Computed values

[M06-2X] hexagonal indium gallium sulfide (InGaS3) (#169): computed electronic band gap = 5.8 eV [observed: band gap 2.73 eV (imaging spectroscopic ellipsometry)]
[HSE06] monoclinic molybdenum diphosphide (#12), +2.4% uniaxial strain along [001], other dimensions held: computed electronic band gap = 0.0 eV [observed: unstrained MoP2 (orthorhombic Cmc21): band gap 0 eV (metallic, no gap)]
[HSE06] orthorhombic cesium lead tribromide: computed electronic band gap = 3.7 eV
[GLLB-SC] monoclinic Bi4S2TeSeCl4 (#8): computed electronic band gap = 2.3 eV
[PBEsol] trigonal scandium gallium aluminum oxide (ScGaAl2O6) (#164), on the lattice of ScInAl2O6: computed electronic band gap = 2.8 eV
[PBEsol] RePd7Pt (Imm2): computed electronic band gap = 0.0 eV
[HSE06] tetragonal platinum lead phosphide (Pt5PbP) (#123): computed electronic band gap = 0.0 eV
[r2SCAN] SrPdSe (I41md), on the lattice of SrPdTe (remark: doubtful: the gap is so narrow that the bands may be crossed or inverted): computed electronic band gap = 0.1 eV
[sX-LDA] trigonal Hf2STe3 (#164): computed electronic band gap = 0.0 eV
[PBE0] tetragonal In3NaAs2Se2 (#115): computed electronic band gap = 1.8 eV
[HSE06+D3] C2HgN2O2 (Cmce), at 3 GPa: computed electronic band gap = 4.9 eV [observed: C2HgN2O2 (Cmce) at ambient pressure: optical gap 4.4 eV (optical measurement)]
[HSE06] orthorhombic cobalt lithium cadmium silicide (Co6Li2CdSi3) (#65), on the lattice of Co6Zn2CdSi3: computed electronic band gap = 0.0 eV
[HSE06] orthorhombic Sn5C4O (#71), +1.5% biaxial strain in the (001) plane: computed electronic band gap = 0.0 eV
[evGW0@r2SCAN] Na2ZnSnSe4 (I-42m): computed electronic band gap = 3.0 eV
[HSE06] grattarolaite (Fe3PO7) (remark: not the ground state): computed electronic band gap = 3.1 eV
[HSE03] Ru3Co (Imm2): computed electronic band gap = 0.0 eV